{"formula": "TiZrBa2O6", "sg": "Fm-3m, No. 225", "xc": "r2SCAN meta-GGA", "enthalpy of formation [eV/atom]": -3.56}
{"formula": "SnBiSbTe4", "case": "sheet, +3% uniaxial strain in its plane, at right angles to a shortest lattice vector, other dimensions held", "xc": "DFT (PBE)", "average electron effective mass [m0]": 0.11}
{"formula": "Co2Na2B2O7", "sg": "P-31c, No. 163", "xc": "PBE+U", "magnetic moment [Bohr magnetons per atom]": 0.61}
{"formula": "TiLi8O6", "sg": "P63cm, No. 185", "xc": "DFT (PBE)", "calculated band gap Eg [eV]": 4.32}
{"formula": "Pd5Ca", "sg": "P6/mmm, No. 191", "case": "(0001) in-plane biaxial strain of -0.8%", "xc": "r2SCAN meta-GGA", "average volume per atom [Å³ per atom]": 17.7, "measured": "unstrained Pd5Ca (P6/mmm): volume = 16.15 Å³/atom (diffraction)"}
{"formula": "GaInCu2O4", "sg": "P-3m1, No. 164", "xc": "SevenNet-l3i5+D3(BJ) (machine-learned potential)", "elastic constant C44 [GPa]": 24.75, "Poisson's ratio (Hill)": 0.364, "longitudinal wave speed cL in a polycrystal [km/s]": 5.750, "aggregate shear-wave velocity VS [km/s]": 2.657, "Debye temperature (elastic) [K]": 384.5}
{"formula": "silicon carbide", "sg": "Pmm2, No. 25", "case": "(100) in-plane biaxial strain of +3%", "xc": "GFN1-xTB (tight binding)", "remark": "doubtful: it relaxed to a cell whose proportions differ from the given one's by over 8%", "calculated band gap Eg [eV]": 0.00, "measured": "unstrained SiC (hexagonal, P63mc): band gap = 2.86 eV (single crystal)"}
{"formula": "InAlN2", "sg": "R3m", "xc": "BLYP", "calculated lowest direct band-gap energy E_dir [eV]": 0.753, "measured": "Al0.5In0.5N (alloy, wurtzite, P63mc): optical gap = 2.56 eV (film, sputtered on sapphire, degenerate n-type 10^20-10^21 cm-3, Burstein-Moss shifted)"}
{"formula": "ZrCl3", "sg": "P63/mcm", "case": "+0.75% uniaxial strain along [1-100]", "xc": "DFT-LDA", "strain energy per atom [meV/atom]": 0.147, "uniaxial stress σ (positive in tension) [GPa]": 0.223}
{"formula": "SnRb2Br4Cl2", "sg": "I4/mmm, No. 139", "xc": "DFT-LDA", "enthalpy of formation [eV/atom]": -1.58}
{"formula": "B2 CoAl", "sg": "Pm-3m", "case": "+0.5% biaxial strain in the (110) plane", "xc": "r2SCAN meta-GGA", "remark": "without LO-TO splitting", "maximum zone-center phonon frequency (no LO-TO splitting) [1/cm]": 349}
{"formula": "Ni2AsBr", "sg": "P-6m2", "case": "at 10 GPa", "xc": "WC", "average volume per atom [Å³ per atom]": 14.4}
{"formula": "InAlPBi", "sg": "P3m1", "xc": "PBE+D3", "enthalpy of formation [eV/atom]": -0.02}
{"formula": "MnFe2Pd4Co5", "sg": "Pmm2", "xc": "SevenNet-l3i5 (machine-learned potential)", "remark": "without LO-TO splitting", "maximum zone-center phonon frequency (no LO-TO splitting) [1/cm]": 298}
{"formula": "LaBiAl2O6", "sg": "I-42m", "xc": "PET-OMat-S (machine-learned potential)", "average volume per atom [Å³ per atom]": 11.1}
{"formula": "cubic rubidium nickel fluoride", "sg": "Pm-3m, No. 221", "case": "lattice fixed to that of KNiF3", "xc": "RPBE", "magnetic moment [Bohr magnetons per atom]": 0.00, "measured": "RbNiF3 (P63/mmc): net moment = 0.151 μB/atom (at 4.2 K, from the saturation magnetisation, on a single crystal)"}
{"formula": "SnSi6C7", "sg": "R3m, No. 160", "case": "(0001) in-plane biaxial strain of +2%", "xc": "r2SCAN meta-GGA", "a-axis lattice constant [angstrom]": 3.212, "unit-cell edge length c [angstrom]": 54.08, "mass per unit volume [g cm⁻³]": 3.829, "mean nearest-neighbor separation [angstrom]": 1.899, "shortest C–neighbor distance in the first coordination shell [angstrom]": 1.843, "d_max from C to its first coordination shell [angstrom]": 2.062}
{"formula": "NbTa5C2N4", "sg": "Cm, No. 8", "case": "uniaxially strained by +1.5% along [001]", "xc": "r2SCAN meta-GGA", "DOS within ~0.4 eV of EF [states/eV per atom]": 0.214, "strain energy per atom [meV/atom]": 3.347, "uniaxial stress σ (positive in tension) [GPa]": 6.295}
{"formula": "Rb4Pd3Ni3S8", "sg": "C2", "case": "+1% biaxial strain in the (001) plane", "xc": "r2SCAN meta-GGA", "calculated band gap Eg [eV]": 1.14}
{"formula": "HfZr2GeO8", "sg": "P-42m", "case": "at 7.5 GPa", "xc": "DFT (PBEsol)", "calculated band gap Eg [eV]": 3.99}
{"formula": "Ga2InB3N6", "sg": "P3m1, No. 156", "case": "3 GPa", "xc": "HSE06@PBE", "calculated lowest direct band-gap energy E_dir [eV]": 1.681}
{"formula": "InSc2N3", "sg": "P-3m1, No. 164", "case": "3 GPa", "xc": "WC", "calculated lowest direct band-gap energy E_dir [eV]": 2.078}
{"formula": "NiFeB2", "sg": "I-4m2, No. 119", "xc": "DFT (PBEsol)", "average volume per atom [Å³ per atom]": 7.8}
{"formula": "MgSnO2", "sg": "P4mm, No. 99", "xc": "optB88-vdW", "calculated lowest direct band-gap energy E_dir [eV]": 2.016}
{"formula": "AlGaPSb", "sg": "R3m, No. 160", "xc": "SevenNet-l3i5 (machine-learned potential)", "incompressibility [GPa]": 54}
{"formula": "Bi2LaLi3", "sg": "P-3m1, No. 164", "case": "(0001) in-plane biaxial strain of -1%", "xc": "DFT (PBEsol)", "remark": "doubtful: the gap is so narrow that the bands may be crossed or inverted", "calculated lowest direct band-gap energy E_dir [eV]": 0.586}
{"formula": "CrW2O9", "sg": "Cmmm, No. 65", "xc": "PET-OMat-S (machine-learned potential)", "average volume per atom [Å³ per atom]": 14.0}
{"formula": "SnBa2GeSe4", "case": "free-standing 2D crystal, lattice fixed to that of Ba2SnGeS4", "xc": "HSE06@PBE", "remark": "doubtful", "CBM depth below vacuum [eV]": 2.46}
{"formula": "TiZr2HfO8", "sg": "Cm, No. 8", "case": "uniaxially strained by +2.25% along [100]", "xc": "PET-OMat-S+D3(BJ) (machine-learned potential)", "strain energy per atom [meV/atom]": 2.078, "uniaxial stress σ (positive in tension) [GPa]": 2.184}
{"formula": "GaAl5Sb3As3", "sg": "Pm", "case": "+1% uniaxial strain along [001]", "xc": "HSE06@PBE", "calculated lowest direct band-gap energy E_dir [eV]": 1.159}
{"formula": "Ag2Ga", "sg": "P-62m", "case": "at 6 GPa", "xc": "DFT-LDA", "remark": "doubtful", "density of states at the Fermi energy [states/eV per atom]": 0.311}
{"formula": "Sn2ZrS6", "sg": "C2/m, No. 12", "case": "(001) in-plane biaxial strain of -1.5%", "xc": "DFT-LDA", "calculated lowest direct band-gap energy E_dir [eV]": 1.068}